{"compound": "CoIrRu", "space_group": "P3m1", "method": "GGA-PBE", "remark": "doubtful: it includes the strain energy of another functional's geometry", "formation energy from the elements [eV/atom]": 0.10}
{"compound": "CKO₂", "space_group": "Pbam", "method": "GGA-PBE", "distance from O to its farthest first-shell neighbor [Å]": 1.269}
{"compound": "InScO3", "space_group": "Cm", "system": "on the lattice of InGaO3", "method": "mBJ", "computed bandgap energy [eV]": 4.22}
{"compound": "BaSrHfZrO6", "space_group": "Pmmm", "system": "+0.5% uniaxial strain along [001]", "method": "GGA-PBE", "computed bandgap energy [eV]": 3.48}
{"compound": "La₂NiS₆Ti", "space_group": "Fm3̄m", "method": "r²SCAN", "formation energy from the elements [eV/atom]": -1.59}
{"compound": "Ge₂O₆Sn", "space_group": "C2", "system": "ordered C2 structure with 67% unlike-atom pairs", "method": "GGA-PBE", "mean atomic volume [Å3/atom]": 15.6}
{"compound": "AlInS₃", "space_group": "Cm", "system": "-3% strain along [010], no Poisson relaxation", "method": "revPBE+D3(BJ)", "hole eff. mass (directional harmonic avg.) [m_0]": 0.582, "strain energy E_s [meV atom⁻¹]": 7.504, "uniaxial stress (+ tensile, − compressive) [GPa]": -4.199}
{"compound": "As₂CoMnSr", "space_group": "I4̄m2", "system": "biaxially strained by -1.6% in the (001) plane", "method": "GGA-PBEsol", "perpendicular strain ε_⊥ along the (001) normal [%]": 3.287}
{"compound": "CdSnO2", "space_group": "P4mm", "system": "on the lattice of ZnSnO2", "method": "HSE06@PBE", "computed bandgap energy [eV]": 1.03}
{"compound": "GeIn₂Na₂S₆", "space_group": "Cc", "system": "-0.8% uniaxial strain parallel to [001]", "method": "PET-MAD-S 1.6 (machine-learned potential)", "mean atomic volume [Å3/atom]": 25.5, "lab value": "unstrained GeIn2Na2S6 (Cc): volume 25.07 Å³/atom (293 K, diffraction)"}
{"compound": "MnFe2Ni9", "space_group": "Cmmm", "system": "-1% biaxial strain in the (001) plane", "method": "GGA-PBEsol", "unit-cell edge length a [Å]": 4.895, "cell length b [Å]": 14.68, "unit-cell edge length c [Å]": 3.536, "mass density [g/cm^3]": 9.078, "average nearest-neighbor distance [Å]": 2.433, "shortest Ni nearest-neighbour distance [Å]": 2.427}
{"compound": "ordered K₁.₅Li₁.₅P₀.₅As₀.₅", "space_group": "R3m", "method": "PET-MAD-S 1.6 (machine-learned potential)", "modulus of rigidity (Hill average) [GPa]": 6.12, "Young's modulus (Voigt–Reuss–Hill average) [GPa]": 16.57, "c11 [GPa]": 33.38, "c12 [GPa]": 10.79, "c13 [GPa]": 10.85, "c33 [GPa]": 37.77}
{"compound": "LiPtF6", "space_group": "R-3", "method": "AM05", "density of states within about 0.2 eV of the Fermi energy [states/eV per atom]": 0.931}
{"compound": "ordered Sn₀.₈Si₀.₂", "space_group": "R3̄m", "method": "PET-OMat-S (machine-learned potential)", "c44 [GPa]": 20.34, "Poisson's ratio ν_H in the Hill approximation": 0.253, "theoretical Vickers hardness (H_v, empirical model) [GPa]": 3.467, "v_L (polycrystal) [km/s]": 3.713, "aggregate shear-wave velocity V_S [km/s]": 2.137, "θ_D from elastic constants [K]": 219.8}
{"compound": "ordered Sr₀.₅Ca₀.₅Cd₂As₂", "space_group": "C2/m", "method": "BLYP", "remark": "doubtful: the gap is so narrow that the bands may be inverted", "hole eff. mass (directional harmonic avg.) [m_0]": 0.068}
{"compound": "Al₄Ba", "space_group": "I4/mmm", "system": "under an applied pressure of 4 GPa", "method": "r²SCAN", "relative change in volume ΔV/V_0 [%]": -6.297}